Computed values

DFT (PBEsol) run on TiMoAl₄ intermetallic (Amm2), W dopant on a Ti site, with 25% tungsten and -1% equibiaxial strain parallel to (010) in the ordered crystal's frame finished: lattice constant a = 3.913 Å, lattice constant b = 3.881 Å, lattice constant c = 11.88 Å, mean distance from the doped site to its 12 nearest neighbours = 2.795 Å, change in volume per atom = -0.068 %
DFT (PBE) run on Au (Im-3m), neutral O interstitial, 32-atom cell finished: largest shift of a host atom = 0.359 Å
DFT (PBEsol) run on GeSi₂N₄ (Pm), neutral Ge vacancy (site 2 of 2), 28 atoms per supercell finished: net spin moment of the cell = 4 μB
DFT (PBEsol) run on SbRhS₄, Bi dopant on a S site (next to 3 Rh) in a sheet, 6.25% Bi doping finished: height between the outermost atoms = 3.490 Å, mean distance from the doped site to its 3 nearest neighbours = 2.736 Å, change in area per atom = -1.495 %
DFT (LDA) run on cubic AlP, neutral Al vacancy, supercell size: 32 atoms, chemical potential limit: P-rich (remark: doubtful: it includes the strain energy of another functional's geometry) finished: formation energy = 4.24 eV
PBE+D3(BJ) run on InGaSeTe (Pm) finished: mean distance from Ga to its 4 nearest neighbours = 2.596 Å
r2SCAN+rVV10 run on rhodium copper fluoride (RhCuF₈) (Imm2), (1 0 0) facet, film thickness 9.3 Å finished: net magnetic moment = 0.33 μB per atom
PBE+D3(BJ) run on CaFCl (P63/mmc), (11-20) surface, 7.8 Å film finished: electron affinity = 1.80 eV
MACE-MPA-0+D3(BJ) (machine-learned potential) run on In2Ga3AlAs6 (Cm) finished: formation energy = -0.28 eV per atom
HSE06@PBE run on GeP (C2/m), 2D form, 2L finished: calculated band gap = 1.22 eV [measured: bulk GeP (C2/m): band gap = 0.9 eV]
SevenNet-l3i5 (machine-learned potential) run on Si₃GeSn₂ (P3m1) (remark: without LO-TO splitting) finished: highest zone-center phonon frequency = 412 cm⁻¹
DFT (PBEsol) run on CdZn5S6 (P3m1) finished: calculated widest gap near the Fermi level = 1.558 eV, calculated gap between filled and empty levels = 1.558 eV
PET-MAD-S 1.6 (machine-learned potential) run on Nb₆InPb intermetallic (Pm-3) finished: transverse speed of sound in a polycrystal = 2.322 km/s, elastic Debye temperature = 290.5 K
DFT (PBE) run on Ge3Si3N8 (P-6), neutral N vacancy (next to 3 Ge), 28-atom cell finished: calculated widest gap near the Fermi level = 1.454 eV, calculated gap between filled and empty levels = 0.000 eV
revPBE run on TaIn₃ intermetallic (Fm-3m) finished: density of states within about 0.4 eV of the Fermi level = 1.204 states/eV per atom
r2SCAN+SOC run on cesium potassium thallium oxide (CsKTl₂O₂) (P-1), neutral K vacancy, 36-atom cell, chemical potentials of the pure elements (remark: doubtful: it includes the strain energy of another functional's geometry) finished: formation energy = 2.56 eV